Computed values

| Formula | Symmetry | Case | observed | Theory | Remark | Result |
|---|---|---|---|---|---|---|
| La2ZnCdSi2 | C2 | - | - | GGA-PBEsol | - | density of states N(E) averaged over approximately EF ± 0.4 eV 0.656 states/eV per atom |
| Pd3Ni | - | (0001) slab, about 9 Å thick, with Zn for the outermost Pd | - | r²SCAN | - | calculated energy gap 0.00 eV |
| BaAlSiF(100) | P4/nmm | 8.4 Å film | - | HISS | - | calculated direct gap Eg,dir 0.631 eV |
| Ta10Nb3(010) | P-1 | 10.8 Å film | - | r2SCAN+SOC | - | density of states N(E) averaged over approximately EF ± 0.2 eV 1.229 states/eV per atom |
| SrIrBN | P4/nmm | O substituting for N, 1 in 8 | - | SevenNet-l3i5 (machine-learned potential) | - | substitution energy E_sub -3.28 eV |
| yttrium orthoniobate (YNbO4) | P2/c | Ta(Nb), 1 in 4 | undoped YNbO4 (monoclinic fergusonite, C2/c): band gap 4.55 eV (powder, UV-vis diffuse reflectance) | PBE0 | - | calculated largest gap near EF 5.937 eV; calculated occupied-unoccupied gap 5.937 eV |
| thortveitite-type scandium digermanate | C2/m | germanium-site vanadium, 1 in 6 | - | HSE | - | a-axis lattice constant 6.493 Å; length of lattice vector b 8.761 Å; lattice constant c 4.941 Å; average distance from the dopant site to its 4 nearest neighbors 1.793 Å; relative change in mean atomic volume 0.186 % |
| Sr2CuOsO6 | I4/m | - | - | HSE | doubtful | calculated energy gap 0.65 eV |
| La2ZnO4 | P-1 | S substituting for O (site 4 of 4), 1 in 16 | - | HSE | - | average nearest-neighbor distance at the doped site 2.163 Å; relative change in mean atomic volume 2.504 % |
| SrYAgSTe2 | Cmcm | - | - | r2SCAN+D3(BJ) | - | CBM effective mass 0.50 m0 |
| Sc2Pt2In | P4/mbm | - | - | optB88-vdW | - | density of states N(E) averaged over approximately EF ± 0.4 eV 0.642 states/eV per atom |
| Hf12ZrAl3 | P4/mmm | V(Hf)^0 (site 1 of 5), 32-atom cell, from the pure elements | - | r2SCAN+D3(BJ)-ATM+SOC | doubtful: it includes the strain energy of another functional's geometry | defect formation enthalpy ΔHf 2.66 eV |
| K2Cu2SiC3 | I4mm | - | - | MS2 | doubtful: it includes the strain energy of another functional's geometry | energy relative to the composition-weighted average of KCuC2 and KCuSi2 in their P4/mmm forms 152.0 meV per atom |
| ThNiAl | P-62m | - | - | HISS+SOC | - | density of states N(E) averaged over approximately EF ± 0.2 eV 0.324 states/eV per atom |
| Rb2TaSCl5 | I4mm | V(Ta)^0, 36-atom cell, from the pure elements | - | r²SCAN | - | defect formation enthalpy ΔHf 7.36 eV |
| BaIrRhP2(100) | I-4m2 | 5.9 Å film | - | HSE | doubtful: it includes the strain energy of another functional's geometry | E_surf 1.10 J m-2 |
| Hf3Zr3TiN8 | R-3m | V(N)^0 (6-fold site), 60-atom cell | - | r²SCAN | doubtful | density of states N(E) averaged over approximately EF ± 0.4 eV 0.220 states/eV per atom |
| CsRbBi2S4(100) | C2 | 7.8 Å film | - | GGA-PBEsol | - | conduction band minimum below the vacuum level 2.66 eV |
| HgPbGe4Se4Te2 | Cm | - | - | MACE-MPA-0 (machine-learned potential) | doubtful: the cell and its end members may not have kept one structure | energy relative to the composition-weighted average of PbGe2Se2Te and HgGe2Se2Te in their P3m1 forms 2.329 meV per atom |
| nickel phosphorus triselenide (NiPSe3) | R-3 | ultrathin sheet, 2 layers | - | HSE06+D3 | not the ground state | maximum local spin moment 1.480 μB |
| Gd2ZrO5(001) | Cmcm | 10.9 Å film | - | HSE | - | conduction band minimum below the vacuum level 0.96 eV |
| CaSn2Br6 | C2/m | - | - | r2SCAN-L | doubtful | mh* (harmonic average over directions) 0.954 m0 |
| SrAuZn | Pnma | - | - | PET-OMat-S (machine-learned potential) | - | K0 45 GPa |
| enargite Cu3AsS4 | - | B(As), 1 in 4 | - | HSE | doubtful: it includes the strain energy of another functional's geometry | substitution energy E_sub 0.42 eV |
| LiInI4O12 | - | Ge(I) (site 2 of 2) in a sheet, 1 in 8 | - | PBEsol+U | - | total spin moment ms of the cell 1 μB; maximum local spin moment 0.391 μB |
| CoPt3Ni3 | Imm2 | - | - | r2SCAN+rVV10 | - | magnetic moment 0.80 μ_B/atom |
| Li2Ga22Ge3 | P1 | close pair | - | HSE | doubtful | density of states N(E) averaged over approximately EF ± 0.4 eV 0.285 states/eV per atom |
| RhGe | Pnma | (001) surface, 12.9 Å film | - | WC | - | density of states N(E) averaged over approximately EF ± 0.2 eV 0.473 states/eV per atom |
| Hf4SbAsP2 | P-6m2 | (11-20) surface, 5.6 Å film | - | GGA-PBEsol | - | calculated energy gap 0.00 eV |
| Hf2CSe(11-20) | R3m | 10.1 Å film | - | HSE | - | work function 3.82 eV |
| AgInZrTe3 | P21/m | (010) surface, 8.2 Å film | - | mBEEF | - | calculated energy gap 0.85 eV |
| CaLa2As2 | P4/mbm | (100) surface, 12.0 Å film | - | r2SCAN+D3(BJ) | - | work function 3.13 eV |